Formula, Space group, Method, Remark, Cell volume per atom [Å3/atom], observed
GaIn3Se4, Pm, PBE+D3(BJ), -, 27.9, -
Re3MoS5Se3, Pm, PBE+D3(BJ), -, 18.1, -
In4O3Te3, Cm, PBEsol, -, 22.8, -
O8RuTi2Zr, Immm, SevenNet-0 (machine-learned potential), -, 11.4, -
Sn, Ia-3, PET-OMAD-S (machine-learned potential), -, 31.3, Sn (I41/amd): volume 27.05 Å³/atom (diffraction)
VGaO3, R32, PBEsol, -, 9.8, -
SnF4, I4/mmm, PBE+D3(BJ), -, 13.9, volume 13.01 Å³/atom (diffraction)
C40 Ge2Ta, -, PBE, -, 16.4, volume 15.79 Å³/atom (diffraction)
ZrTiO4, Pmmm, SevenNet-l3i5 (machine-learned potential), -, 12.1, -
Pt3Rh, Pm-3m, PBEsol, -, 14.6, -
Pt5Rh3, I4/mmm, PBEsol, -, 14.4, -
Al6As4PSb, Cm, GFN1-xTB (tight binding), -, 22.1, -
F6ScY, C2, SevenNet-l3i5+D3(BJ) (machine-learned potential), -, 18.8, -
Ce2O2Te, I4/mmm, PBE+D3(BJ), -, 20.3, volume 21.38 Å³/atom (diffraction)
GeO4Si, P-42_1m, PET-OMAD-S (machine-learned potential), -, 8.6, -
Ti2Ta2NbVC6, Amm2, PBEsol, -, 10.3, -
HfSi8Ti3, C222, PBE, -, 14.7, -
F4NaSc, R-3m, SevenNet-0 (machine-learned potential), -, 12.7, "F4NaSc (P31): volume 12.50 Å³/atom (293 K, diffraction)"
Cd4S3Se, P-43m, r2SCAN, -, 26.3, -
Al2GaIn5Te8, C2, PBEsol, -, 29.7, -
hexagonal GaTe, P6_3/mmc, PBE+D3(BJ), -, 29.9, GaTe (C2/m): volume 29.94 Å³/atom (diffraction)
Al4As4GaSb, R3m, PBEsol, -, 23.9, -
AsGa2In2N3, Fmm2, PBEsol, -, 15.8, -
NbO9Sr3Ta2, P-3m1, PBEsol, -, 13.0, -
TaNbCP, P-6m2, PET-OMat-S (machine-learned potential), -, 16.6, -
B3 AlP, -, PBE+D3(BJ), -, 20.3, -
GeSiN2O, P21, PBEsol, -, 13.0, -
CrO6W, Pm, rVV10, doubtful, 12.3, -
CdP2Sn chalcopyrite, -, PET-OMat-S (machine-learned potential), -, 26.2, -
zinc blende GaP, -, GFN1-xTB (tight binding), -, 22.5, volume 20.24 Å³/atom (diffraction)
ScAlSi2O7, C2, MS2, -, 10.5, -
SnC2Si5, Amm2, PBE, -, 16.1, -